Calculated properties

Formula; Space group; Method; Average volume per atom [Å^3/atom]; expt.
Sc3RhZn2; Cmmm; r2SCAN meta-GGA; 17.8; -
FrNaH2; P4/nmm; r2SCAN meta-GGA; 23.4; -
Cs₅AgO₂Te; P4/mmm, #123; r2SCAN+rVV10; 38.0; -
Ba₂AuIn₄Ga₃; P-4m2, #115; r2SCAN meta-GGA; 26.3; -
CrMnRu₂; Amm2, #38; r2SCAN meta-GGA; 13.3; -
LiTl₂TaS₄; C2, #5; r2SCAN+rVV10; 26.0; -
ZrNb2Ga2; P4/mbm; r2SCAN meta-GGA; 17.6; -
K₃USi₂O₈; P-3m1, #164; r2SCAN+U; 15.9; -
TiNi₄Pd; F-43m, #216; r2SCAN meta-GGA; 12.0; -
Ti2Pd5Pt5; C2/m; r2SCAN meta-GGA; 15.0; -
Au₃Ge₂Sb₂; C2/m, #12; r2SCAN meta-GGA; 22.8; -
Ca₈AuGa₂; C2/m, #12; r2SCAN meta-GGA; 30.6; -
Ca₂Au₆In; P-3m1, #164; r2SCAN meta-GGA; 21.5; -
LaRu₃Si₂; P6/mmm, #191; r2SCAN meta-GGA; 16.7; LaRu3Si2 (P63/m): volume 16.55 Å³/atom (diffraction)
V₂RuIr; P2₁/m, #11; r2SCAN meta-GGA; 13.6; -
Cu₈O₈(NO₃); Fmm2, #42; r2SCAN meta-GGA; 10.5; -
Cu₂Te₂O₅Cl₂; P-4, #81; r2SCAN meta-GGA; 17.0; volume 16.68 Å³/atom (diffraction)
MgPa₂O₆; Pnnm, #58; r2SCAN meta-GGA; 15.0; -
Ba4RhIn; C2/c; r2SCAN meta-GGA; 40.0; -
HgIn2TeS3; P1; r2SCAN+rVV10; 28.0; -
CuV2O6; C2/c; r2SCAN+U; 13.1; -
BeC₄O₄·4H₂O; Cmcm, #63; r2SCAN+rVV10; 9.7; -
YSc3Ni8; P3m1; r2SCAN meta-GGA; 13.9; -
RbZnPS₄; P2₁/m, #11; r2SCAN+rVV10; 25.1; -